α-cadmium sulfate; PBEsol; V/N 12 Å³ per atom [experiment: volume 12.12 Å³/atom (diffraction)]
KF (potassium fluoride) [Fm3̄m]; revTPSS; bulk modulus B0 29 GPa [experiment: bulk modulus 30.5 GPa (NaCl structure, 298 K, adiabatic)]
GdFeO3 [Pnma]; HSE06; elastic modulus C33 310 GPa; elastic modulus C44 93.9 GPa; elastic modulus C66 118 GPa
InCsCl₃ [I4/m]; rev-vdW-DF2; formation energy per atom -1.6 eV per atom
Ag (silver); AM05; G_iso 35.6 GPa; Young's modulus (isotropic average) 96.8 GPa; ν_iso 0.361; elastic modulus C11 141 GPa; elastic modulus C12 104 GPa; elastic modulus C13 104 GPa [experiment: shear modulus 30.3 GPa (fcc), Young's modulus 80 GPa (fcc, 293 K), Poisson's ratio 0.37 (fcc, 298 K), C11 122 GPa (cubic, single crystal, 298 K, adiabatic), C12 89.4 GPa (single crystal)]
SnVRh₂ [I4/mmm]; r2SCAN0 (remark: in its own antiferromagnetic order); magnetization M 0.0 μB per atom
orthorhombic palladium diselenide [Pbca]; rev-vdW-DF2; formation energy per atom -0.3 eV per atom
AuHf [P4/nmm]; BEEF-vdW; formation energy per atom -0.5 eV per atom
cubic cobalt(II,III) oxide; r2SCAN+rVV10 (remark: without LO-TO splitting); highest phonon wavenumber at q = 0 (without LO–TO splitting) 694 cm^-1 [experiment: highest zone-centre phonon 690 cm⁻¹ (roughly, at room temperature, by Raman scattering, on a polycrystal)]
rhombohedral B4C [R-3m]; vdW-DF2; G_iso 187 GPa; Young's modulus (isotropic average) 434 GPa; ν_iso 0.162; elastic modulus C11 491 GPa; elastic modulus C12 86.3 GPa; elastic modulus C13 63.8 GPa [experiment: shear modulus 183 GPa (ceramic, sintered and HIPed, porosity below 0.5%, 22.5 mass% C (slight carbon excess)), Young's modulus 450 GPa (technical ceramic), Poisson's ratio 0.184 (polycrystal, 295 K, ultrasonic pulse-echo overlap)]
V₂CAs MAX phase; revPBE; site-resolved spin magnetic moment of V 0.00 μ_B
BaMn₂As₂ (barium manganese arsenide) [I4/mmm]; SCAN; site-resolved spin magnetic moment of Mn 3.87 μ_B [experiment: ordered moment 3.88 μB (tetragonal ThCr2Si2-type, for Mn, 10 K, neutron powder diffraction)]
Fe₂Ta [P6₃/mmc]; r2SCANh; magnetization M 1.6 μB per atom
EuKGeS₄ [P2₁]; PBE0; site-resolved spin magnetic moment of Eu 6.13 μ_B
C15 Cr₂Zr; r2SCAN+rVV10; G_iso 58.9 GPa; Young's modulus (isotropic average) 139 GPa; ν_iso 0.184
ε-SnCu₃ [Cmcm]; optB88-vdW; V/N 15 Å³ per atom [experiment: volume 14.27 Å³/atom (293 K, diffraction)]